Calculated properties

At the r²SCAN+rVV10 level, GaSe (C2/m) shows a K of 12.2 GPa. Measurements on GaSe (P-6m2) find a bulk modulus of 28.6 GPa (the Reuss average, which is a lower bound, from measured elastic constants).
According to r²SCAN+rVV10, C9H7AgN2 (P21, #4) has a formation energy from the elements of 0.04 eV/atom.
According to DFT (r2SCAN), Pt3AuB (platinum gold boride) (R-3m, #166) (remark: metallic, and in good metals electrons carry most of the heat) has a bulk/shear modulus ratio of 4.45, a speed of sound (longitudinal) of 3.92 km/s, a transverse sound velocity of 1.63 km/s, a mean sound velocity v_m of 1.84 km/s, a Debye temp. of 225 K and an amorphous limit of the lattice thermal conductivity of 0.67 W/(m K).
According to r²SCAN shifted to the HSE06 gap, Sr2GaRuO6 (strontium gallium ruthenium oxide) (C2/m, #12) has a long-wavelength refractive index of 2.35, a high-frequency dielectric constant of 5.51, a n at 589 nm of 2.54, a zero-frequency electronic birefringence Δn(0) of 0.035, an optical anisotropy Δn (589 nm) of 0.072 and a direct-transition absorption onset at α = 1 × 10⁴ cm⁻¹ of 2.79 eV.